[HSE06] (10-10) Mg2Tl surface (space group P-62m), 7.0 Å film: E_vac − E_F = 3.90 eV
[PBEsol] Ga3Al3AsSb5 (space group Pm), indium dopant on a gallium site (site 1 of 3), 1 in 6: substitutional energy = 0.14 eV
[HSE06] (11-20) ordered Ba0.5Sr0.5AgZn surface (space group P-3m1), 9.2 Å film: E_vac − E_F = 2.93 eV
[LDA] CuBiIn4Se8 (space group R3m), neutral vacancy on the indium sublattice (4-fold site), 28-atom cell, from the pure elements (remark: doubtful: it includes the strain energy of another functional's geometry): energy of formation = 2.77 eV
[r2SCAN] CuI2Br (space group P2_1/m): ΔH_f = -0.37 eV atom⁻¹
[HISS] CoAu5Sn2 (space group Pm): theoretical energy gap = 0.00 eV
[r2SCAN] Ba2Nb2O7 (space group Cmc2_1), tin dopant on a niobium site (6-fold site), 1 in 8: substitutional energy = 6.71 eV
[PBEsol] Sn3Sb2Se6 (space group P-31m): K_0 = 42 GPa
[MS0] BaSrCa2Sb2O (space group I4mm): reciprocal of the direction-averaged inverse hole effective mass = 0.266 m₀
[PET-OMAD-S (machine-learned potential)] SrAuP (space group P2_13): V/N = 23.4 Å3/atom
[PET-OMat-S (machine-learned potential)] MgLaSb2 (space group P4/nmm), neutral vacancy on the magnesium sublattice, 32-atom cell, from the pure elements: energy of formation = -0.29 eV
[vdW-DF2] AgNCS (space group P2_1/m): ΔH_f = 0.07 eV atom⁻¹; vs expt.: AgNCS (C2/c): formation enthalpy = 88 kJ/mol (298 K)